First-principles data

Experimentally, GaSe (P63mc) has a volume of 24.41 Å³/atom (diffraction). r2SCAN+D3(BJ) gives delta-gallium monoselenide (P63mc) a volume of 24.5 Å³ per atom.
OFR2 predicts that Ti15Al6Bi2As (Fmmm) has a density of states within about 0.4 eV of the Fermi level of 0.879 states/eV per atom.
rVV10 predicts that C8H12P4 (P-1) (at 1.5 GPa) has a lattice constant a of 5.385 Å, a lattice constant b of 6.331 Å, a lattice constant c of 7.975 Å, a density of 1.472 g/cm³, a mean distance to the nearest neighbour of 1.263 Å and a shortest distance from C to its first shell of neighbours of 1.094 Å.
LDA gives TaMoN2 (Pmm2) (ordered, space group Pmm2, 17% unlike pairs) (remark: doubtful: it includes the strain energy of another functional's geometry) a formation energy of -1.15 eV per atom.